Computed values

According to SCAN, Mo7Rh (space group Amm2) has a DOS near E_F (about ±0.2 eV) of 0.909 states/eV per atom.
According to DFT (LDA), MgCdPI (space group P3m1) (+1% biaxial strain in the (0001) plane, other dimensions held) has a calculated bandgap energy of 0.32 eV.
According to MACE-MPA-0 (machine-learned potential), CoMo (space group #187) has a cell volume per atom of 13.1 A^3/atom.
At the PET-OMat-S (machine-learned potential) level, SiGeO4 (space group #14) (+1.5% biaxial strain in the (001) plane) shows a cell volume per atom of 9.1 A^3/atom.
According to DFT (LDA), CuScCl4 (space group #10) (on the lattice of CuInCl4) has a calculated lowest direct bandgap of 0.590 eV.
According to DFT-PBE, Ca4PSbO (space group #107) has a cell volume per atom of 24.3 A^3/atom.
At the revPBE+D3(BJ) level, cubic lanthanum aluminate (space group #221) (-1% biaxial strain in the (001) plane) shows a ΔE vs. the undeformed cell of 2.686 meV atom⁻¹ and a direction-averaged in-plane stress σ_ip (positive for tension) of -4.065 GPa.
As measured, unstrained Tl3SbS3 (R3m) has a hole mass of 0.196 m_e (light holes, 10 K, from exciton line shapes in wavelength-modulated reflection). At the DFT-PBEsol level, Tl3SbS3 (space group #160) (+2.25% shear strain between [0001] and [1-100]) shows a hole effective mass m_h* harmonically averaged over directions of 0.332 mₑ, a ΔE vs. the undeformed cell of 0.350 meV atom⁻¹ and a shear stress σ_s of 0.197 GPa.
According to DFT-PBE, CdTe (cadmium telluride) (space group #194) (on the lattice of MnTe) has a mean carrier speed at the Fermi energy of 4.927 10⁵ m/s.
At the DFT-PBEsol level, Zr5Al2C3 (space group R-3m) shows a DOS near E_F (about ±0.2 eV) of 0.289 states/eV per atom.
According to DFT-PBEsol, CuScSi2O6 (space group #15) has a ρ_calc of 3.121 g/cc, an average nearest-neighbor distance of 1.677 angstrom, a unit-cell parameter a of 10.59 angstrom, a lattice constant b of 11.45 angstrom, a c of 5.001 angstrom and a β angle of the conventional unit cell of 113.8 °.
When ZnTe (F-43m) is measured, the volume is 28.22 Å³/atom (diffraction). At the PET-OMat-S+D3(BJ) (machine-learned potential) level, cubic zinc telluride shows a cell volume per atom of 28.2 A^3/atom.
At the DFT-PBEsol level, Hf2GeSiO8 (space group #119) (on the lattice of Hf2SnSiO8) shows an elastic tensor component C44 of 85.35 GPa, a polycrystalline Poisson's ratio ν (Hill average) of 0.286, a polycrystalline longitudinal elastic wave velocity v_l of 6.394 km/s, an aggregate shear-wave velocity V_S of 3.498 km/s and a θ_D from the mean sound velocity of 508.4 K.
At the rSCAN level, AlVRe2 (space group #216) (+3% uniaxial strain along [001]) shows a DOS(E_F) of 0.863 states/eV per atom and a mean carrier speed at the Fermi energy of 3.942 10⁵ m/s.
According to mBJ, CsPbF3 (cesium lead fluoride) (space group #140) has a calculated lowest direct bandgap of 4.419 eV.
At the DFT-PBEsol level, Ag4Cu5Sn2Sb (space group #8) (-3% biaxial strain in the (001) plane) shows a cell volume per atom of 15.7 A^3/atom.
According to DFT-PBEsol, YSc2In3N6 (space group #156) has a unit-cell parameter a of 3.293 angstrom, a c of 15.83 angstrom, a ρ_calc of 6.784 g/cc and an average nearest-neighbor distance of 2.295 angstrom.
At the DFT-PBEsol level, Ru2Co3Ni3 (space group P4mm) shows a DOS near E_F (about ±0.2 eV) of 1.437 states/eV per atom, a spin polarisation in the vicinity of the Fermi level of -13.25 % and a largest single-site spin moment (m_max) of 1.686 μB.
Experiment gives Ti (P63/mmc) a shear modulus of 44.8 GPa (polycrystal, 298 K). Experiment gives Ti (hcp, P63/mmc) a Young's modulus of 110 GPa. Experiment gives Ti (α (hcp), P63/mmc) a Poisson's ratio of 0.33 (293 K). At the DFT-PBEsol level, fcc titanium shows a DOS near E_F (about ±0.2 eV) of 1.654 states/eV per atom, a mean carrier speed at the Fermi energy of 3.551 10⁵ m/s, a VRH shear modulus G of 36.84 GPa, an E_Hill of 99.81 GPa, an energy relative to hcp of 56.55 meV atom⁻¹ and a polycrystalline Poisson's ratio ν (Hill average) of 0.355.
According to PBE0@PBE, Cs2RbYF6 (space group #225) has a calculated lowest direct bandgap of 9.554 eV.
At the PBE+U level, Na2Ti8CrO19 (space group #12) shows a cell volume per atom of 11.9 A^3/atom.
At the DFT-PBEsol level, La2NP (space group #166) shows a calculated bandgap energy of 0.00 eV.
According to WC, Pb2SnTiO6 (space group #160) has a calculated bandgap energy of 2.51 eV.
At the PET-OMat-S (machine-learned potential) level, Mo3P (space group I-42m) (-3.6% biaxial strain in the (001) plane) shows a ΔE vs. the undeformed cell of 45.14 meV atom⁻¹ and a direction-averaged in-plane stress σ_ip (positive for tension) of -14.10 GPa.